Computed values

r²SCAN+rVV10 run on C2IrY2 (I4/mmm) finished: average volume per atom = 16.3 Å³/atom
HSE06 run on Br4LiMn (P21/c) finished: average volume per atom = 26.2 Å³/atom
r²SCAN+rVV10 run on LiMo3O12V (P1) finished: average volume per atom = 11.7 Å³/atom
r2SCAN run on Ca3Cu5Si5Y6 (P-6m2) finished: average volume per atom = 24.1 Å³/atom
r²SCAN+D4 run on Cl7Y3 (P3m1) finished: average volume per atom = 30.6 Å³/atom
HSE06 run on Ba2O6PbTe (C2/m) finished: average volume per atom = 16.2 Å³/atom
r2SCAN run on I3KNa2O9 (P3c1) finished: average volume per atom = 16.6 Å³/atom
r2SCAN run on HfO2Se2Zr (R3) finished: average volume per atom = 16.5 Å³/atom
r2SCAN run on SrNpN3 (Pm-3m) finished: average volume per atom = 14.7 Å³/atom
r²SCAN+rVV10 run on Ga2ZrSe4 (R3m) finished: average volume per atom = 24.9 Å³/atom
r2SCAN run on LiNb3P4 (R3m) finished: average volume per atom = 16.4 Å³/atom
r²SCAN+rVV10 run on Ag2Br6Zr (P-31c) finished: average volume per atom = 28.3 Å³/atom
r2SCAN run on Ga2Li (F-43m) finished: average volume per atom = 17.8 Å³/atom
r2SCAN run on MnPSi (Aea2) finished: average volume per atom = 12.1 Å³/atom
r2SCAN run on bismuth orthoborate (Cc) finished: average volume per atom = 12.9 Å³/atom; vs experimental value: BiBO3 (P21/c): volume 13.07 Å³/atom (diffraction)
r2SCAN run on Na2O5PbSr2 (P-1) finished: average volume per atom = 14.8 Å³/atom
r²SCAN+U run on BaNi2O6Ra (P63/mmc) finished: average volume per atom = 13.0 Å³/atom
r²SCAN+rVV10 run on F6IrNa3 (R-3) finished: average volume per atom = 13.1 Å³/atom
PBE run on HgPb3Pt2 (P-6m2) finished: average volume per atom = 26.2 Å³/atom
r2SCAN run on Al3MgRh4 (I4/mmm) finished: average volume per atom = 13.5 Å³/atom
r2SCAN run on Sr4NiPdCu2 (Pm) finished: average volume per atom = 31.1 Å³/atom
r2SCAN run on tetragonal lanthanum oxyfluoride finished: average volume per atom = 16.1 Å³/atom; vs experimental value: volume 16.32 Å³/atom (diffraction)
r2SCAN run on HNbO5Ti (Pnma) finished: average volume per atom = 12.9 Å³/atom
r2SCAN run on AsKSn (P63mc) finished: average volume per atom = 31.6 Å³/atom; vs experimental value: volume 31.21 Å³/atom (diffraction)
r2SCAN run on Ca2Ga2I (P63/mmc) finished: average volume per atom = 27.2 Å³/atom
r2SCAN run on B12Ti (Fm-3m) finished: average volume per atom = 7.6 Å³/atom
r2SCAN run on K2MgPd2 (P4/nmm) finished: average volume per atom = 37.4 Å³/atom
r2SCAN run on Ac2In4PtTl4 (P4/mmm) finished: average volume per atom = 27.8 Å³/atom
r2SCAN run on Li3Tl2Pb (P-3m1) finished: average volume per atom = 21.2 Å³/atom
r2SCAN run on sodium tetrafluoroberyllate (P21/c) finished: average volume per atom = 12.1 Å³/atom; vs experimental value: volume 12.51 Å³/atom (diffraction)
HSE06 run on Be2N3Sb (Cmc21) finished: average volume per atom = 9.6 Å³/atom
r2SCAN run on AuH2Ra (Cmcm) finished: average volume per atom = 19.3 Å³/atom